LAK run on tetragonal Ru2SrSiP (I4mm) finished: atomic volume = 19 A^3/atom
r²SCAN run on orthorhombic ordered Ga0.8Al0.2Sb (Imm2), under +6.75% shear between [001] and [010] (remark: without LO-TO splitting) finished: maximum zone-center phonon frequency (no LO-TO splitting) = 323 cm⁻¹
DFT-LDA run on cubic SnMgPd (F-43m) finished: atomic volume = 20 A^3/atom
optB86b-vdW run on tetragonal In2Ni4Co2BC (I4/mmm) (remark: doubtful: it includes the strain energy of another functional's geometry) finished: formation energy = -0.1 eV/atom
HSE06+D3(BJ) run on monoclinic ordered Hf0.5Ti0.5Te3 (Pm) finished: formation energy = -0.7 eV/atom
rev-vdW-DF2 run on trigonal SiSbH (P3m1) finished: electron effective mass = 0.26 m₀
r²SCAN run on Ta4Cr (I4/m) finished: lowest optical phonon frequency at Γ (imaginary shown as negative) = 108.5 cm⁻¹
GGA-PBEsol run on Ir2RhAl3 (Cmmm), +2% biaxial strain in the (001) plane (remark: without LO-TO splitting) finished: maximum zone-center phonon frequency (no LO-TO splitting) = 348 cm⁻¹
r²SCAN run on tetragonal ZnCu4Ge2 (P4/mmm) finished: DOS within ~0.2 eV of EF = 0.248 states/eV per atom
DFT-LDA run on tetragonal AuTa2Si (P4/mmm) finished: formation energy = -0.2 eV/atom
GGA-PBEsol run on monoclinic CdBe3Se2Te2 (C2) finished: formation energy = -0.5 eV/atom
r²SCAN run on orthorhombic ordered ScP0.25As0.75 (Cmmm), -1.5% axial strain in the [010] direction (remark: without LO-TO splitting) finished: maximum zone-center phonon frequency (no LO-TO splitting) = 311 cm⁻¹
r²SCAN run on monoclinic B3PAsSb (Cm), -1.6% axial strain in the [100] direction finished: lowest optical phonon frequency at Γ (imaginary shown as negative) = 154.6 cm⁻¹, average lattice thermal conductivity at 300 K = 163.3 W/(m K), orientation-averaged phonon thermal conductivity at 300 K for isotopically pure material = 188.3 W/(m K)
r²SCAN run on WC-type MoN (P-6m2) finished: a-axis length = 2.863 Å, unit-cell parameter c = 2.839 Å, volumetric mass density = 9.061 g/cm³, average nearest-neighbor distance ⟨dNN⟩ = 2.179 Å, avg. distance from Mo to its 6 NNs = 2.179 Å [experimental value: a = 2.87, c = 2.81 Å (Bh); MoN (hexagonal): density 9.2 g/cm³ (298 K)]
r²SCAN run on hexagonal ScSb (P63/mmc), at a pressure of 2 GPa finished: a-axis length = 4.113 Å, unit-cell parameter c = 6.902 Å, volumetric mass density = 5.476 g/cm³, average nearest-neighbor distance ⟨dNN⟩ = 2.935 Å, shortest Sc–neighbor distance in the first coordination shell = 2.935 Å, largest Sc–ligand distance in the first coordination shell = 2.935 Å
r²SCAN run on orthorhombic AgPdScY (Amm2) finished: DOS within ~0.2 eV of EF = 0.644 states/eV per atom, Fermi-surface average of vF = 3.978 10⁵ m/s, directionally averaged bare plasma frequency = 3.783 eV, orientationally averaged ρλ figure of merit = 16.14 10⁻¹⁶ Ω m²
r²SCAN run on orthorhombic Pb4SrSe5 (Immm) finished: lowest optical phonon frequency at Γ (imaginary shown as negative) = 35.50 cm⁻¹
GGA-PBEsol run on monoclinic TaMg2N3 (C2/c) finished: polycrystalline transverse sound velocity = 3.445 km s⁻¹, Debye temperature from elastic constants = 497.3 K
GGA-PBEsol run on rhombohedral NiBaF6 (R-3) finished: elastic tensor component C33 = 65.93 GPa, elastic tensor component C44 = 11.68 GPa
DFT-LDA run on orthorhombic NaGeNO (Pmmn) finished: electron effective mass = 0.24 m₀
GGA-PBEsol run on tetragonal MoBaO4 finished: elastic tensor component C33 = 84.16 GPa, elastic tensor component C44 = 27.93 GPa, Poisson's ratio (Voigt–Reuss–Hill average) = 0.324, polycrystalline P-wave velocity = 4.384 km s⁻¹, polycrystalline transverse sound velocity = 2.237 km s⁻¹, Debye temperature from elastic constants = 294.2 K [experimental value: Debye temperature 295 K (calorimetric, relaxation calorimetry at very low temperatures)]
DD-RSH-CAM run on rhombohedral Zr3N4 (R-3m), (0001) plane strained biaxially by +1.6% finished: computed energy band gap = 2.0 eV [experimental value: unstrained Zr3N4 (cubic (c-Zr3N4), I-43d): band gap 1.6 eV]
r2SCAN+SOC run on tetragonal CoPtHf4 (P4/mmm) finished: net spin moment = 0.1 μ_B/atom
r2SCAN-L run on Zr3TaSi4 (Pm) finished: formation energy = -0.7 eV/atom